Calculated properties

1. CdI2-type S<sub>2</sub>Si: rVV10 cell volume per atom 18.7 Å³/atom; vs measured: S2Si (I-42d): volume 21.34 Å³/atom (diffraction)